{"compound": "InAl2BN4", "space_group": "P-42m", "system": "+1% (001) biaxial strain", "method": "PBEsol+D3(BJ)", "volume [Å³ per atom]": 10}
{"compound": "CsRb2KS2", "space_group": "P-4m2", "method": "SevenNet-l3i5+D3(BJ) (machine-learned potential)", "volume [Å³ per atom]": 39}
{"compound": "Ba2PtCuSb2", "space_group": "Amm2", "method": "GGA-PBEsol", "volume [Å³ per atom]": 29}
{"compound": "Al3BN2P2", "space_group": "Cm", "method": "HSE03", "volume [Å³ per atom]": 13}
{"compound": "RuPdP", "space_group": "P4/nmm", "method": "MACE-MPA-0 (machine-learned potential)", "volume [Å³ per atom]": 14}
{"compound": "CaMg2CdO4", "space_group": "Cmmm", "system": "-3% (001) biaxial strain", "method": "PET-OMat-S (machine-learned potential)", "volume [Å³ per atom]": 12}
{"compound": "Al2PSb", "space_group": "R3m", "system": "+2.25% uniaxial strain along [0001]", "method": "HSE", "volume [Å³ per atom]": 25}
{"compound": "β-PbO2", "space_group": "P42/mnm", "method": "WC", "volume [Å³ per atom]": 15, "lab value": "volume 13.88 Å³/atom (diffraction)"}